First-principles data

| Formula | Space group | Case | measured | Functional | Remark | Result |
|---|---|---|---|---|---|---|
| Sc3Se | I-4 | (1 1 0)-oriented surface, thickness t = 7.8 Å | - | optB88-vdW | doubtful: the result may have an error that comes from the set-up or the analysis | work function Φ 2.6 eV |
| Ag2F6Ir | P-31m | - | - | LAK | - | DOS within ~0.4 eV of EF 0.405 states/eV per atom; spin polarization near EF -87.26 %; maximum site-projected spin moment 0.674 Bohr magnetons |
| Hf2InTe4 | P2/m | tantalum at the hafnium position (Ta(Hf)) (site 1 of 2), 1 in every 8 substituted | - | PBEsol | - | DOS within ~0.4 eV of EF 0.405 states/eV per atom |
| MoV | Fd-3m | (3 1 1)-oriented surface, thickness t = 11.0 Å | - | r2SCAN | - | DOS within ~0.2 eV of EF 0.869 states/eV per atom |
| gadolinium monosilicide | Pnma | (0 1 0)-oriented surface, thickness t = 5.8 Å | - | PBEsol | - | average nearest-neighbor distance 2.691 Å; film thickness (nucleus to nucleus) 3.939 Å; closest atom–atom distance 2.391 Å |
| Ir5Nb2V | Amm2 | - | - | PBEsol | - | formation enthalpy -0.5 eV atom⁻¹ |
| Rh2TaV5 | P-4m2 | neutral rhodium-on-vanadium antisite (Rh(V)) (site 1 of 2), pure-element reservoirs, 32-atom supercell | - | r2SCAN | - | formation energy E_f -0.2 eV |
| CGa6Hf10 | P-31m | (11-20)-oriented surface, thickness t = 7.9 Å | - | PET-OMat-S (machine-learned potential) | - | surface energy σ 1.8 J/m2 |
| MAX-phase CGaV2 | - | - | - | r²SCAN+rVV10 | - | DOS within ~0.4 eV of EF 0.553 states/eV per atom |
| Rb2PdP2 | Cmcm | neutral P-on-Pd antisite, 30-atom cell, from the pure elements | - | r2SCAN | - | formation energy E_f 2.2 eV |
| Al3Cu2Ir2Ru3 | P-1 | neutral iridium vacancy (V(Ir)), pure-element reservoirs, 30-atom supercell | - | PET-OMat-S (machine-learned potential) | - | formation energy E_f 1.4 eV |
| Al2TaNbO8 | Cm | neutral O vacancy (site 2 of 8), 36-atom cell | - | r²SCAN+rVV10 | - | theoretical largest energy gap near the Fermi level 2.555 eV; theoretical energy gap between occupied and unoccupied states 1.644 eV |
| Ga2Ir4MgSc | P4/mmm | - | - | LDA | - | DOS within ~0.4 eV of EF 0.193 states/eV per atom |
| Rb2TiF5 | Immm | (010) surface, 15.8 Å film | - | r²SCAN+D3(BJ)-ATM | - | work function Φ 2.5 eV |
| O4PtSn | I41md | (1 1 0)-oriented surface, thickness t = 9.3 Å | - | HSE06 | - | surface energy σ 1.7 J/m2 |
| Ag2CuS4Sn | I-4 | indium at the tin position (In(Sn)), 1 in every 4 substituted | - | r²SCAN+D3(BJ)-ATM | - | DOS within ~0.4 eV of EF 0.578 states/eV per atom |
| PdSbSr | P63/mmc | neutral antimony self-interstitial (Sb(i)), 24-atom simulation cell | - | SCAN+rVV10 | doubtful | DOS within ~0.4 eV of EF 0.349 states/eV per atom |
| AsCaMgPSr | Cmc21 | - | - | AM05 | - | theoretical largest energy gap near the Fermi level 1.149 eV; theoretical energy gap between occupied and unoccupied states 1.149 eV |
| Zr2PtPdAl2 | Amm2 | - | - | r2SCAN | - | cell length a 5.790 Å; unit-cell parameter b 4.536 Å; cell length c 7.861 Å; theoretical density 8.653 g/cm³; average nearest-neighbor distance 2.707 Å; average bond length from Al to its 11 closest atoms 2.873 Å |
| B2Co3Mn | Fmm2 | (1 1 0)-oriented surface, thickness t = 7.2 Å | - | MACE-MPA-0 (machine-learned potential) | - | surface energy σ 2.5 J/m2 |
| Co3PdNi3 | R3 | neutral Pd vacancy, 28-atom cell | - | r²SCAN+rVV10 | - | DOS within ~0.4 eV of EF 0.998 states/eV per atom; spin polarization near EF -73.02 %; total spin magnetic moment of the cell 32.41 Bohr magnetons; maximum site-projected spin moment 2.059 Bohr magnetons |
| zirconium(IV) selenide | P-6m2 | ultrathin sheet, 3 ML | ZrSe2 (P-3m1): ionisation energy 6.12 eV (single crystal, (001) face, photoemission) | r²SCAN+D3(BJ) | doubtful | E_vac − E_VBM 5.9 eV |
| Mo4V | C2/m | (0 0 1)-oriented surface, thickness t = 8.0 Å | - | rMGGAC | - | DOS within ~0.2 eV of EF 0.739 states/eV per atom |
| Ga7PSb6 | P1 | - | - | r2SCAN | - | cell length a 4.276 Å; unit-cell parameter b 9.522 Å; cell length c 10.44 Å |
| CaGa2N4Si | I-42m | - | - | HSE06 | - | cell length a 4.894 Å; cell length c 7.809 Å; theoretical density 4.681 g/cm³; average nearest-neighbor distance 1.873 Å; closest atom–atom distance 1.742 Å |
| Ba2Cd2Cu2S5 | C2/m | (1 0 0)-oriented surface, thickness t = 19.9 Å | bulk Ba2Cd2Cu2S5 (C2/m): band gap 2.21 eV (UV-vis diffuse reflectance) | HISS+SOC | - | theoretical lowest direct bandgap 2.662 eV |
| TiIrPdCu | F-43m | - | - | HSE06 | - | DOS within ~0.4 eV of EF 0.268 states/eV per atom |
| Al2CN2Ti5 | R-3m | neutral carbon vacancy (V(C)), 40-atom simulation cell | - | optPBE-vdW | - | DOS within ~0.4 eV of EF 0.529 states/eV per atom |
| Se6TiZr2 | P-31m | - | - | rev-vdW-DF2 | - | DOS within ~0.4 eV of EF 0.268 states/eV per atom |
| Al3Cu2Ta3 | P3m1 | (11-20)-oriented surface, thickness t = 10.9 Å | - | PBEsol | - | DOS within ~0.2 eV of EF 0.536 states/eV per atom |
| La3ScAs4Te4 | Pm | - | - | CAM-B3LYP | - | theoretical Eg 2.5 eV |
| CaPd6Ta | P4/mmm | indium at the palladium position (In(Pd)) (next to 4 Ca and 8 Pd), 1 in every 24 substituted | - | PBEsol | doubtful | DOS within ~0.4 eV of EF 0.178 states/eV per atom |